Sc₂AlGa (No. 123)
functional: SG4
remark: without LO-TO splitting
highest optical phonon frequency at Γ: 334 cm-1

KLi₂P (No. 225)
functional: PET-OMat-S+D3(BJ) (machine-learned potential)
remark: without LO-TO splitting
highest optical phonon frequency at Γ: 300 cm-1

Cs₂TlInBr₄ (No. 10)
functional: r²SCAN
remark: without LO-TO splitting
highest optical phonon frequency at Γ: 89 cm-1

SiGe4C (I-4m2), at 3 GPa
functional: LDA
remark: without LO-TO splitting
highest optical phonon frequency at Γ: 570 cm-1

GaBiSe₄ (No. 65)
functional: GGA-PBEsol
remark: without LO-TO splitting
highest optical phonon frequency at Γ: 192 cm-1

CuAgSn (No. 166)
functional: PET-MAD-S 1.6 (machine-learned potential)
remark: without LO-TO splitting
highest optical phonon frequency at Γ: 195 cm-1

NbZrCN (No. 160)
functional: PET-OMat-S (machine-learned potential)
remark: without LO-TO splitting
highest optical phonon frequency at Γ: 602 cm-1

Cu3N (Pm-3m), +2.25% biaxial strain in the (001) plane
functional: GGA-PBEsol
remark: without LO-TO splitting
highest optical phonon frequency at Γ: 716 cm-1
measured: Cu3N (cubic anti-ReO3, Pm-3m): highest zone-centre phonon 629.1 cm⁻¹ (film, FTIR reflectivity and transmissivity)

Hf₂ZrTi₃N₆ (No. 12), -1.6% uniaxial strain along [100]
functional: r²SCAN
remark: without LO-TO splitting
highest optical phonon frequency at Γ: 555 cm-1

Na₂BeGeSe₃S (No. 1), +1.5% biaxial strain in the (001) plane
functional: r²SCAN
remark: without LO-TO splitting
highest optical phonon frequency at Γ: 518 cm-1

Ge₅C₃ (No. 8), +1% biaxial strain in the (001) plane
functional: PET-OMat-S (machine-learned potential)
remark: without LO-TO splitting
highest optical phonon frequency at Γ: 898 cm-1

Ba₃SrAg₄Se₆ (No. 8), -1.5% biaxial strain in the (100) plane, other dimensions held
functional: PET-OMat-S (machine-learned potential)
remark: without LO-TO splitting
highest optical phonon frequency at Γ: 171 cm-1

IrSnTe (No. 14)
functional: SevenNet-0+D3(BJ) (machine-learned potential)
remark: without LO-TO splitting
highest optical phonon frequency at Γ: 203 cm-1

Pb₂SnSTe₂ (No. 156), at 3 GPa
functional: LDA
remark: without LO-TO splitting
highest optical phonon frequency at Γ: 192 cm-1

ZrTiAs (No. 139)
functional: MACE-MPA-0 (machine-learned potential)
remark: without LO-TO splitting
highest optical phonon frequency at Γ: 293 cm-1

rutile VO₂, -0.75% biaxial strain in the (110) plane
functional: SevenNet-0 (machine-learned potential)
remark: without LO-TO splitting
highest optical phonon frequency at Γ: 596 cm-1
measured: unstrained VO2 (low-temperature phase, P21/c): highest zone-centre phonon 710 cm⁻¹ (infrared-active, E perpendicular to a_m, infrared spectroscopy)

BeMg₄SSe₄ (No. 160)
functional: r²SCAN
remark: without LO-TO splitting
highest optical phonon frequency at Γ: 529 cm-1

In2AlSbAs2 (P3m1)
functional: GGA-PBEsol
remark: without LO-TO splitting
highest optical phonon frequency at Γ: 336 cm-1

NiSn₄ (No. 139), +2.4% biaxial strain in the (001) plane, other dimensions held
functional: MACE-MPA-0 (machine-learned potential)
remark: without LO-TO splitting
highest optical phonon frequency at Γ: 153 cm-1

NaO (No. 64)
functional: r²SCAN
remark: without LO-TO splitting
highest optical phonon frequency at Γ: 862 cm-1
measured: NaO (P-62m): highest zone-centre phonon 793 cm⁻¹ (powder, Raman spectroscopy)

CdZn₄S₄Se (No. 119)
functional: SevenNet-0 (machine-learned potential)
remark: without LO-TO splitting
highest optical phonon frequency at Γ: 284 cm-1

layered LiMoO₂ (No. 166)
functional: LDA
remark: without LO-TO splitting
highest optical phonon frequency at Γ: 668 cm-1

Ti₃InN (No. 221), -2% biaxial strain in the (001) plane
functional: PET-OMat-S (machine-learned potential)
remark: without LO-TO splitting
highest optical phonon frequency at Γ: 612 cm-1

Sc2AlSiGe (Imm2)
functional: PET-OMat-S (machine-learned potential)
remark: without LO-TO splitting
highest optical phonon frequency at Γ: 362 cm-1

NiPtAg₂O₄ (No. 10), +3% uniaxial strain along [010]
functional: BEEF-vdW
remark: without LO-TO splitting
highest optical phonon frequency at Γ: 604 cm-1

AsSBr (No. 2), at 6 GPa
functional: rVV10
remark: without LO-TO splitting
highest optical phonon frequency at Γ: 326 cm-1

MgMoIr₂ (No. 123)
functional: r²SCAN
remark: without LO-TO splitting
highest optical phonon frequency at Γ: 314 cm-1

Na₂AcBiSe₄ (No. 10)
functional: r²SCAN
remark: without LO-TO splitting
highest optical phonon frequency at Γ: 169 cm-1

InAl2As3 (Imm2)
functional: r²SCAN
remark: without LO-TO splitting
highest optical phonon frequency at Γ: 356 cm-1

Mo₃WS₁₂ (No. 1)
functional: GGA-PBEsol
remark: without LO-TO splitting
highest optical phonon frequency at Γ: 555 cm-1

V₅Au (No. 65)
functional: r²SCAN
remark: without LO-TO splitting
highest optical phonon frequency at Γ: 293 cm-1

CrSnO₄ (No. 198)
functional: r²SCAN
remark: without LO-TO splitting
highest optical phonon frequency at Γ: 914 cm-1